We ran r2SCAN on Cu_{Rh} (next to 7 Mg, 6 Rh and 1 V) in Mg3Rh4V in R-3m (1 in every 16 substituted) and found that its energy of substitution is 1.0 eV. We ran r2SCAN on Si2Ta2V(100) surface in P4/mbm (12.9 Å thick film) and found that its average nearest-neighbor distance ⟨dNN⟩ is 2.484 Å, its height difference between the highest and lowest nuclei in the film is 11.65 Å and its shortest nearest-neighbor distance is 2.395 Å. We ran r2SCAN on a (110) slab of GaSc2Zn (around 9 Å in thickness) and found that its WF is 3.8 eV. When V_{In}^× (12-fold site) in In5Rh2 in C2/m (28-atom simulation cell) is calculated with HISS, the density of electronic states g(E) within roughly 0.4 eV on either side of the Fermi level is 0.230 states/eV per atom. When Ni_{Cu}^× (14-fold site) in Cu8Ni4Y in C2/m (26-atom cell, μi = μi(pure element)) is calculated with PET-OMat-S (machine-learned potential), the defect formation energy is 0.0 eV. We ran r2SCAN on MoNi5 in Cmmm and found that its lattice constant a is 3.567 Å, its b-axis lattice constant is 10.54 Å and its c-axis lattice parameter is 3.576 Å. When CHf2Mg in R-3m is calculated with TM, the density of electronic states g(E) within roughly 0.2 eV on either side of the Fermi level is 0.459 states/eV per atom and the mean Fermi speed is 3.680 10⁵ m/s. When RuSi2Sr(010) surface in P2_1/m (8.1 Å thick film) is calculated with r2SCAN, the WF is 3.3 eV. When Li_{i}^× in K2O2Pd in Cmc2_1 (30-atom simulation cell) is calculated with HSE06, the computed energy gap between occupied and unoccupied states is 1.654 eV, the total magnetization of the cell is 1 μB and the largest on-site spin moment is 0.716 μB. When the (100) surface of Sc4GeO8 in C2/m (10.1 Å film) is calculated with HSE06, the computed band gap is 5.7 eV. When Ta substituting for Sc (8-fold site) in Sc4Pt3Ag in R-3m (1 in 16) is calculated with PBEsol, the density of electronic states g(E) within roughly 0.4 eV on either side of the Fermi level is 0.735 states/eV per atom. We ran r2SCAN on BaCa3Sr2 in P4/mmm and found that its lattice constant a is 4.758 Å and its c-axis lattice parameter is 13.59 Å. We ran PET-OMat-S (machine-learned potential) on Co4NiV4 in I4/mmm and found that its Debye characteristic temperature from elastic data is 454.4 K. When AgScZn4 in P6_3mc is calculated with r2SCAN-L (remark: doubtful: it includes the strain energy of another functional's geometry), the ΔE_mix vs. P63/mmc ScZn2 and P63/mmc AgZn2 is -7.292 meV atom⁻¹. When a neutral Pt vacancy (next to 2 S, 3 Se and 1 Te) in Pt5S2Se6Te2 in Cm (30-atom cell, from the pure elements) is calculated with rVV10, the defect formation energy is 2.1 eV. We ran HISS+SOC on an atomically thin sheet of ScSe2 in P-1 (thickness of 3 layers) and found that its CBM depth below vacuum is 4.4 eV. When vanadium ditelluride in R3m is calculated with r2SCAN+D3(BJ), the average volume per atom is 26 Å3/atom. Experimentally, VTe2 (C2/m) has a volume of 24.47 Å³/atom (diffraction). When Y_{Sn} in ilmenite-type zinc metastannate in R-3 (1 in every 8 substituted) is calculated with MS0, the total magnetization of the cell is 1 μB and the largest on-site spin moment is 0.096 μB. We ran vdW-DF3-opt2 on Mo_{W} in Cr4ScW in F-43m (Mo doping level: 25%) and found that its density of electronic states g(E) within roughly 0.4 eV on either side of the Fermi level is 0.752 states/eV per atom. We ran HSE06 on a (110) film of Ni4Zn (about 12 Å thick ({210} on the underlying cubic axes), with Pt for the outermost Ni) and found that its computed band gap is 0.0 eV. We ran HSE06 on the (110) surface of In3Se2S2 in C2/m (11.1 Å film) (remark: doubtful: it includes the strain energy of another functional's geometry) and found that its surface energy per unit area is 0.3 J m⁻². When Ba_{La} in CaCuLaPd in Amm2 (1 in every 6 substituted) is calculated with r2SCAN+SOC (remark: doubtful: it includes the strain energy of another functional's geometry), the energy of substitution is 0.7 eV. When Cd substituting for Zn in MgHg2Zn2Se5 in I-4m2 (1 in 10) is calculated with r2SCAN+rVV10, the computed largest gap near EF is 0.802 eV and the computed energy gap between occupied and unoccupied states is 0.802 eV. We ran r2SCAN on Au2CaMg(11-20) surface in R-3m (7.0 Å thick film) and found that its average nearest-neighbor distance ⟨dNN⟩ is 2.793 Å, its height difference between the highest and lowest nuclei in the film is 5.189 Å and its shortest nearest-neighbor distance is 2.675 Å. We ran PBEsol on Ni_{Cr}^× in CrNiP in P-62m (27-atom simulation cell) and found that its mean outward NN displacement Δr around the defect is 0.001 Å and its maximum change in position of a host atom is 0.060 Å. When GaRh3(100) surface in I4/mmm (5.7 Å thick film) is calculated with PBEsol, the WF is 5.0 eV. When B_{C} (site 2 of 6) in Al4C6Hf2Zr in R3m (1 in every 24 substituted) is calculated with HSE06 (remark: doubtful: it includes the strain energy of another functional's geometry), the energy of substitution is 2.4 eV. We ran PBEsol+DMFT on VSn2TaSe8 in P2/m and found that its highest long-lived on-site d-electron moment in the paramagnetic (PM) phase is 1.389 μB, its maximum instantaneous local moment of a d shell is 2.151 μB and its ratio of the quasiparticle effective mass to the band mass is 1.904. When Hf_{Cd} in cadmium diarsenide in I4_122 (1 in every 8 substituted) is calculated with LDA (remark: doubtful: it includes the strain energy of another functional's geometry), the energy of substitution is 0.6 eV. When Ni5Pt4(110) surface in C2/m (10.0 Å thick film) is calculated with r2SCAN, the average nearest-neighbor distance ⟨dNN⟩ is 2.529 Å, the height difference between the highest and lowest nuclei in the film is 8.893 Å and the shortest nearest-neighbor distance is 2.446 Å. We ran r2SCAN+SOC on PdSbZr(001) surface in Pnma (4.0 Å thick film) (remark: doubtful: it includes the strain energy of another functional's geometry) and found that its surface energy per unit area is 1.5 J m⁻². We ran HSE06 on a neutral Zn-on-Sb antisite (8-fold site) in SrZnSb2 in I4/mmm (40-atom cell, from the pure elements) (remark: doubtful: it includes the strain energy of another functional's geometry) and found that its defect formation energy is 0.6 eV.